First-principles data

Within HSE06@PBE, 3C-GaP is found to have a calculated energy gap of 2.21 eV. Measurements on it find a band gap of 2.26 eV (zinc blende, indirect).
Ir3Cu3Al2 (R-3m) was studied in PBEsol, where its calculated energy gap equals 0.00 eV.
Within LDA, NaCl-type YSb is found to have a density of states within about 0.2 eV of the Fermi energy of 0.148 states/eV per atom.
Within PBEsol, antifluorite Li<sub>2</sub>S is found to have a static dielectric constant ε<sub>0</sub> of 7.4.
Within LDA, Sr2RuNbO6 (I4/m) is found to have a density of states within about 0.2 eV of the Fermi energy of 0.381 states/eV per atom, a spin polarization near E<sub>F</sub> of -61.76 % and a max. atomic spin moment m<sub>s</sub> of 0.753 μB.
SiGe (R3m) (+0.5% biaxial strain parallel to (11-20)) was studied in GFN1-xTB (tight binding) (remark: doubtful: the gap is so narrow that the bands may be inverted), where its hole effective mass (harmonic mean over directions) equals 0.166 m₀.
Within PBE, Li2CuTeS3I (Cm) (+2% biaxial strain in the (010) plane, other dimensions held) (remark: doubtful) is found to have a mean in-plane stress σ<sub>∥</sub> (positive = tensile) of 1.048 GPa.
Within PBEsol, RuCoSi<sub>4</sub> (R-3m) (at 4.5 GPa) is found to have a V/N of 13.3 Å3/atom.
MnPt<sub>2</sub>CoB<sub>2</sub> (Cm) was studied in PBEsol, where its min. B–1NN distance equals 1.923 Å and its distance from boron to the furthest atom in its first coordination sphere equals 1.923 Å.
Within PBE, NbW<sub>3</sub>S<sub>4</sub>Se<sub>4</sub> (Pm) ([010] axis strained by +1.5%, remaining dimensions unchanged) is found to have a density of states within about 0.4 eV of the Fermi energy of 0.239 states/eV per atom.
Within PBE, Zr2PtNiSn2 (R3m) (-3% uniaxial strain along [1-100]) is found to have a calculated smallest direct gap of 0.932 eV.
ScAlO3 (R32) was studied in SevenNet-l3i5 (machine-learned potential), where its E<sub>form</sub> equals -3.19 eV per atom.
Within PET-OMat-S (machine-learned potential), ScGeSbSe<sub>4</sub> (Cmme) is found to have a Hill shear modulus of 29.43 GPa, an E<sub>Hill</sub> of 74.32 GPa, a Voigt-Reuss-Hill Poisson ratio ν<sub>VRH</sub> of 0.263, a polycrystalline longitudinal sound velocity of 4.190 km/s, a polycrystalline transverse sound velocity of 2.378 km/s and a Debye temperature Θ<sub>D</sub> from the average sound velocity of 268.1 K.
H<sub>2</sub>PbNi<sub>2</sub>As<sub>2</sub>O<sub>10</sub> (C2/m) was studied in PBE (remark: not the ground state), where its E<sub>form</sub> equals -1.05 eV per atom.
rock-salt SiC (Fm-3m) was studied in revTPSS, where its V/N equals 8.2 Å3/atom. Measurements on SiC (R3m) find a volume of 10.33 Å³/atom (diffraction).
Within LAK, FeCo<sub>2</sub>Pt (P-6m2) is found to have a density of states within about 0.2 eV of the Fermi energy of 0.426 states/eV per atom, a ⟨v<sub>F</sub>⟩ of 5.737 10⁵ m/s, a spin polarization near E<sub>F</sub> of -34.56 % and a max. atomic spin moment m<sub>s</sub> of 2.964 μB.
Ga<sub>3</sub>AlO<sub>6</sub> (Cm) (+3% shear deformation between [100] and [010]) was studied in HSE06@PBE, where its calculated energy gap equals 4.14 eV. When Al0.5Ga1.5O3 (alloy, monoclinic beta, C2/m) is measured, the band gap is 5.15 eV (film, XPS energy loss onset).
Co<sub>2</sub>NiCu (R3m) (+0.8% biaxial strain parallel to (10-10)) was studied in MACE-MPA-0 (machine-learned potential), where its total energy per atom referenced to zero strain equals 1.429 meV per atom and its mean in-plane stress σ<sub>∥</sub> (positive = tensile) equals 2.518 GPa.
AgCuNiSn (Pmn21) was studied in rev-vdW-DF2, where its calculated energy gap equals 0.00 eV.
Within non-SCC DFTB (tight binding), α-quartz SiO2 (P3221) (-1% biaxial strain in the (0001) plane) is found to have a V/N of 12.1 Å3/atom. Experimentally, unstrained SiO2 (P3221) has a volume of 13.03 Å³/atom (diffraction).
NaCl-type SnSb (uniaxial strain ∥ [001]: +1%) was studied in r²SCAN, where its frequency of the lowest Γ-point optical mode (negative values denote imaginary frequencies) equals 43.38 cm^-1.
ZrWO<sub>4</sub> (Pc) was studied in SevenNet-l3i5 (machine-learned potential) (remark: without LO-TO splitting), where its highest phonon wavenumber at q = 0 (without LO–TO splitting) equals 713 cm^-1.
GeSi7C8 (R3m) (-0.8% biaxial strain in the (0001) plane) was studied in PBE, where its hole effective mass (harmonic mean over directions) equals 0.601 m₀, its total energy per atom referenced to zero strain equals 2.447 meV per atom and its mean in-plane stress σ<sub>∥</sub> (positive = tensile) equals -4.648 GPa.
HgZnTe<sub>2</sub> (R3m) was studied in LAK (remark: doubtful: it includes the strain energy of another functional's geometry), where its total energy minus that of the P3m1 configuration in which 33% of pairs are unlike equals -0.323 meV per atom.